| Compound | Symmetry | Method | Volume [Å³/atom] | observed |
|---|---|---|---|---|
| Ga1 In2 Se1 Te2 | P3m1, no. 156 | DFT (PBEsol) | 26.2 | - |
| ZnSiN2 | R-3m | DFT (PBEsol) | 8.6 | - |
| ilmenite NiTiO₃ | R3̄, no. 148 | DFT (PBEsol) | 9.8 | volume = 10.08 Å³/atom (diffraction) |
| Ge1 Hf4 O16 Si2 Sn1 | P4̄m2, no. 115 | DFT (PBE) | 11.8 | - |
| As1 Ga1 In1 N1 | P3m1, no. 156 | MACE-MPA-0 (machine-learned potential) | 19.5 | - |
| Al1 As3 Ga2 | Pm, no. 6 | r2SCAN meta-GGA | 22.8 | - |
| Cu1 O1 | P6₃mc, no. 186 | DFT-LDA | 10.6 | Cu1 O1 (C2/c): volume = 10.13 Å³/atom (diffraction) |
| Mo1 S3 Se1 W1 | Cm, no. 8 | DFT-LDA | 17.7 | - |
| Ga1 In1 Sb2 | Cm, no. 8 | DFT (PBE) | 33.3 | - |
| Cu1 Ir1 Pt1 | P3m1, no. 156 | SCAN | 13.3 | - |
| K1 Na1 Nb1 O6 Ta1 | Pmmm, no. 47 | MACE-MPA-0 (machine-learned potential) | 13.0 | - |
| Ge1 O8 Si1 Sn1 Zr1 | Pm, no. 6 | SevenNet-0 (machine-learned potential) | 10.8 | - |